Computed values

Calculations on F4KMgNa (space group No. 107) (under biaxial strain of -2.4% in the (001) plane) with PBEsol (remark: doubtful) yield a direction-averaged hole mass mh (harmonic mean) of 3.794 mₑ.
With SevenNet-l3i5 (machine-learned potential), we obtain for AlSb3Sc2 (space group No. 187) an E_form of -0.59 eV atom⁻¹.
Calculations on W2MoSnS8 (space group P-6m2) with rev-vdW-DF2 yield an electronic DOS in a window of about ±0.4 eV centered on the Fermi energy of 0.093 states/eV per atom.
As measured, AgZn (Pm-3m) has a volume of 15.72 Å³/atom (diffraction). Calculations on β′-AgZn (space group Pm-3m) with PBEsol yield a volume of 15.2 Å³ per atom.
With PBEsol, we obtain for ordered Sn0.5Si0.5O2 (space group No. 82) a lattice parameter along the a axis of 5.259 Å, a c-axis length of 7.736 Å, a mass per unit volume of 3.273 g/cm3 and an average nearest-neighbor distance of 1.684 Å.
In the lab, unstrained AsFeMn (P-62m) shows a volume of 13.38 Å³/atom (diffraction). With PBEsol, we obtain for AsFeMn (space group No. 189) (under biaxial strain of -1% in the (0001) plane) a volume of 12.4 Å³ per atom.
With r2SCAN, we obtain for Ba2O6RuZr (space group No. 225) an electronic DOS in a window of about ±0.2 eV centered on the Fermi energy of 0.271 states/eV per atom, a spin polarization around the Fermi energy of -100 % and a highest spin moment of any atom of 1.480 Bohr magnetons.
With PBE, we obtain for O8SiTiZr2 (space group No. 65) (-2% [100] uniaxial strain) a total energy per atom referenced to zero strain of 4.874 meV/atom and a stress along the uniaxial loading direction (positive for tension) of -7.036 GPa.